DFT results

Calculations on a random solid solution of Sr₃V₁.₅Ti₀.₅O₇ (space group No. 139) with r2SCAN+U yield a volume per atom of 12.7 Å³/atom.

Calculations on cubic double perovskite Sr₂GaSbO₆ with r2SCAN meta-GGA yield a volume per atom of 12.2 Å³/atom.

With r2SCAN+rVV10, we obtain for a random solid solution of GeSeTe (6.2% Te) (space group No. 62) a volume per atom of 24.0 Å³/atom.

Calculations on a random solid solution of MgSi₀.₃₇₅Ge₀.₆₂₅P₂ (space group No. 122) with r2SCAN meta-GGA yield a volume per atom of 21.6 Å³/atom.

With r2SCAN meta-GGA, we obtain for 15R-carborundum a volume per atom of 10.3 Å³/atom. In the lab, SiC (P3m1) shows a volume of 10.35 Å³/atom (diffraction).

With r2SCAN meta-GGA, we obtain for a random alloy of Sc0.25Y0.75Al3 (space group Pm-3m) a volume per atom of 18.6 Å³/atom.

Calculations on a random solid solution of CaFe₀.₇₅Mg₀.₂₅Si₂O₆ (space group No. 15) with r2SCAN+U yield a volume per atom of 11.2 Å³/atom.

With r2SCAN meta-GGA, we obtain for a random solid solution of Hf₀.₉₃₈Nb₀.₀₆₂O₂ (space group No. 14) a volume per atom of 11.5 Å³/atom.

Calculations on a random alloy of CuAl0.233Rh0.767O2 (space group R-3m) with r2SCAN meta-GGA yield a volume per atom of 11.3 Å³/atom.

Calculations on a random solid solution of Zn₀.₆₂₅Cu₀.₃₇₅WO₄ (space group No. 13) with r2SCAN meta-GGA yield a volume per atom of 11.0 Å³/atom.

With r2SCAN+U, we obtain for a random solid solution of (Ti₀.₂₅In₀.₇₅)₂O₃ (space group No. 15) a volume per atom of 12.3 Å³/atom.

Calculations on a random solid solution of Sr₄Hf₀.₇₁₄Ti₂.₂₈₆O₁₀ (space group No. 139) with r2SCAN meta-GGA yield a volume per atom of 13.1 Å³/atom.